Calculated properties

According to r2SCAN+rVV10, Rb2AgTaS4 (space group Fddd) has a bulk modulus of 20 GPa.
According to r2SCAN+rVV10, antiperovskite SnY3C has a bulk modulus of 89 GPa.
At the DFT-r2SCAN level, Er6C3Te2 (space group P-3m1) shows a bulk modulus of 84 GPa.
According to DFT-r2SCAN, Sn2GaFe3 (space group P6/mmm) has a bulk modulus of 107 GPa.
At the DFT-r2SCAN level, Li6Si2O7 (space group P-421m) shows a bulk modulus of 88 GPa.
According to DFT-r2SCAN, MgNi2Sb (space group Fm-3m) has a bulk modulus of 128 GPa.
At the DFT-r2SCAN level, V5Mn4Ru (space group P4/mmm) (no spin) shows a bulk modulus of 264 GPa.
According to r2SCAN+U+rVV10, Ti3GeO8 (space group Cmmm) has a bulk modulus of 244 GPa.
According to r2SCAN+rVV10, TlRbSiS3 (space group C2/m) has a bulk modulus of 21 GPa.
At the DFT-r2SCAN level, SnHfSi4O12 (space group C2/c) shows a bulk modulus of 87 GPa.
At the r2SCAN+U level, Al2MgO4 spinel shows a bulk modulus of 201 GPa. In experiments on it, the bulk modulus is 193 GPa (normal spinel, literature compression study).
At the DFT-PBEsol level, MoScSi (space group P-62m) shows a bulk modulus of 154 GPa.